{"compound": "monoclinic HfO2", "space_group": "P21/c", "system": "Zr substituting for Hf, 25% Zr", "method": "PBEsol", "length of lattice vector a [angstrom]": 5.091, "lattice constant b [angstrom]": 5.172, "c-axis length [angstrom]": 5.258, "average distance from the dopant site to its 7 nearest neighbors [angstrom]": 2.149, "relative variation of the volume per atom [%]": 0.785}
{"compound": "gallium dichloride (GaCl2)", "space_group": "Pnna", "system": "(001)-oriented surface, 9.5 Å film", "method": "GLLB-SC", "theoretical minimum vertical band gap [eV]": 5.557}
{"compound": "In6Te3Se2S", "system": "nanosheet", "method": "PBEsol", "remark": "doubtful", "EA [eV]": 4.13}
{"compound": "Cd2Sn3O8", "space_group": "C2/m", "system": "(110)-oriented surface, 10.9 Å film", "method": "r2SCAN", "EA [eV]": 5.45}
{"compound": "zinc-blende aluminum antimonide", "system": "(110)-oriented surface, 10.9 Å film", "method": "GLLB-SC", "theoretical minimum vertical band gap [eV]": 1.869, "experiment": "AlSb (F-43m): smallest direct gap = 2.22 eV (single crystal, 300 K, p-type, electroreflectance)"}
{"compound": "TiNbCN", "space_group": "P4/mmm", "system": "(110)-oriented surface, 6.6 Å film", "method": "PET-MAD-S 1.6 (machine-learned potential)", "surface energy per unit area [J/m^2]": 1.39}
{"compound": "distorted 1T-niobium ditelluride", "method": "PBEsol", "volume [Å3/atom]": 25.3, "experiment": "volume = 26.20 Å³/atom (diffraction)"}
{"compound": "W2SSeTe2", "space_group": "P3m1", "system": "As substituting for Te (site 2 of 2), 1 in 8", "method": "LDA", "theoretical largest energy gap near the Fermi level [eV]": 0.325, "theoretical gap between the highest occupied and lowest unoccupied levels [eV]": 0.000}
{"compound": "TiSnS4", "space_group": "C2/m", "method": "optB86b-vdW", "electronic DOS in a window of about ±0.2 eV centered on the Fermi energy [states/eV per atom]": 0.174}
{"compound": "Li4Zn4As3P", "space_group": "P-43m", "method": "PBE", "ΔE_f [eV atom⁻¹]": -0.53}
{"compound": "Zr2Au", "space_group": "I4/mmm", "system": "(100)-oriented surface, 6.6 Å film", "method": "PBE", "surface energy per unit area [J/m^2]": 1.64}
{"compound": "Mg2PbO4", "space_group": "Fd-3m", "method": "PBE", "length of lattice vector a [angstrom]": 8.840, "calculated density [g/cc]": 6.150, "average distance from each atom to its closest neighbor [angstrom]": 2.105, "mean interatomic distance between lead and its 4 nearest neighbouring atoms [angstrom]": 2.105}
{"compound": "NaLiN2O6", "space_group": "R-3", "method": "MACE-MPA-0+D3(BJ) (machine-learned potential)", "volume [Å3/atom]": 11.2}
{"compound": "ZrO2", "system": "(100) film, about 8 Å thick", "method": "PBE0@PBE", "theoretical bandgap [eV]": 6.26}
{"compound": "alpha-gallium oxide", "space_group": "R-3c", "method": "PBE0@PBE", "theoretical bandgap [eV]": 5.18, "experiment": "band gap = 5.1 eV (α, corundum)"}
{"compound": "alpha-aluminum", "method": "PBE", "electronic DOS in a window of about ±0.2 eV centered on the Fermi energy [states/eV per atom]": 0.389, "mean Fermi speed [10⁵ m/s]": 14.96}